RbCuAlF6 in P312 was studied in SevenNet-l3i5 (machine-learned potential) (remark: without LO-TO splitting), where its highest Γ-point phonon frequency equals 538 cm⁻¹.
Within PET-OMat-S (machine-learned potential), Mo3PtB4 in Pmmm is found to have an E_f of -0.37 eV per atom.
Within HSE06 hybrid DFT, V2NiRh in #63 is found to have a N(E) within ~0.2 eV of E_F of 0.499 states/eV per atom.
LaAuTe2 in #166 was studied in HISS, where its theoretical bandgap energy equals 1.75 eV.
GaAl3P2Sb2 in #38 was studied in r²SCAN+SOC, where its volume equals 24.6 Å³ per atom.
Within GGA-PBEsol, MoCo3B2 in P6/mmm is found to have a N(E) within ~0.2 eV of E_F of 0.752 states/eV per atom, a Voigt–Reuss–Hill shear modulus of 174.8 GPa, an E_VRH of 441.2 GPa, an elastic stiffness coefficient c11 of 510.1 GPa, an elastic stiffness coefficient c12 of 160.9 GPa and an elastic stiffness coefficient c13 of 239.2 GPa.
Within r2SCAN meta-GGA, Cr2AuSe4 in #227 is found to have an elastic stiffness coefficient c44 of 23.76 GPa, a largest on-site spin moment of 3.017 μB, a Poisson's ratio (Hill) of 0.388, a longitudinal wave speed c_L in a polycrystal of 3.940 km/s, a polycrystalline transverse sound velocity of 1.685 km/s and a θ_D from the mean sound velocity of 204.0 K.
Sc2Rh4GaAl in #123 was studied in r2SCAN meta-GGA, where its N(E) within ~0.2 eV of E_F equals 0.120 states/eV per atom, its Voigt–Reuss–Hill shear modulus equals 93.48 GPa, its E_VRH equals 239.1 GPa, its elastic stiffness coefficient c11 equals 302.9 GPa, its elastic stiffness coefficient c12 equals 122.4 GPa and its elastic stiffness coefficient c13 equals 115.6 GPa.
Within GGA-PBEsol, Cd3PbTe4 in P-43m is found to have a Poisson's ratio (Hill) of 0.440, a longitudinal wave speed c_L in a polycrystal of 2.705 km/s, a polycrystalline transverse sound velocity of 0.886 km/s and a θ_D from the mean sound velocity of 89.85 K.
Within HSE06+D3, C2H10N2O5 in #18 is found to have a volume of 7.9 Å³ per atom. Measurements on it find a volume of 8.27 Å³/atom (diffraction).
Within r2SCAN meta-GGA, Al5P2AsSb2 in #160 (R3m chemical order, 21% hetero-pairs) is found to have an effective mass of electrons of 0.38 m₀.
RbSeO2F in #11 (biaxial ε_∥ = +0.8%, (001) plane) was studied in HSE06 hybrid DFT, where its a equals 4.696 Å, its unit-cell parameter b equals 6.380 Å, its lattice parameter c equals 7.577 Å, its calculated density equals 3.314 g/cc, its average nearest-neighbor distance equals 1.957 Å and its shortest F nearest-neighbour distance equals 1.863 Å.
Within mTASK, C4H15B11Br6Ge in #2 is found to have a theoretical lowest direct bandgap of 5.075 eV.
Ga3Al2N2Sb3 in #8 was studied in HSE06 hybrid DFT, where its theoretical bandgap energy equals 0.00 eV.
NiWSb2 in #194 was studied in r2SCAN meta-GGA, where its E_f equals 0.23 eV per atom.
SrPb2SnTe4 in #123 ([110], [001] shear strain component = +1.5%) was studied in HLE17, where its theoretical lowest direct bandgap equals 1.383 eV.
BaCu2GaS4 in I-42m was studied in vdW-DF3-opt1, where its volume equals 20.6 Å³ per atom.
VMo8 in I4/mmm (+2.4% biaxial strain in the (001) plane) was studied in PET-OMat-S (machine-learned potential), where its ΔE vs. the undeformed cell equals 25.06 meV atom⁻¹ and its average in-plane stress (σ_xx + σ_yy)/2 (tensile > 0) equals 10.41 GPa.
Within r2SCAN meta-GGA, UBC in #63 (biaxial ε_∥ = +1.6%, (001) plane) is found to have a N(E) within ~0.2 eV of E_F of 1.175 states/eV per atom, a ΔE vs. the undeformed cell of 8.759 meV atom⁻¹ and an average in-plane stress (σ_xx + σ_yy)/2 (tensile > 0) of 7.050 GPa.
Within DFT-LDA, CaNiO2 in #123 (pressure: 12 GPa) (remark: doubtful) is found to have a spin polarization ratio near the Fermi energy of -23.11 %.
Within GGA-PBEsol, Bi2WO6 in #41 (biaxial ε_∥ = -4.5%, (001) plane) (remark: doubtful) is found to have an effective mass of electrons of 1.56 m₀.
Within BLYP, LaAu4Cd3 in #123 (remark: doubtful: it includes the strain energy of another functional's geometry) is found to have an E_f of -0.31 eV per atom.
FeGe2 in I4/mcm (+1% uniaxial strain along [100]) was studied in r2SCAN meta-GGA, where its lattice parameter c equals 4.902 Å, its calculated density equals 7.698 g/cc, its average nearest-neighbor distance equals 2.523 Å, its shortest Fe nearest-neighbour distance equals 2.451 Å, its distance from Fe to its farthest first-shell neighbor equals 2.568 Å and its average transverse strain equals -0.061 %. Experiment gives unstrained FeGe2 (tetragonal, I4/mcm) a density of 7.7 g/cm³. Experiment gives unstrained FeGe2 (C16 type, I4/mcm) a = 5.911, c = 5.001 Å.
Within GLLB-SC, Si3GeC2 in #36 is found to have a theoretical lowest direct bandgap of 2.280 eV.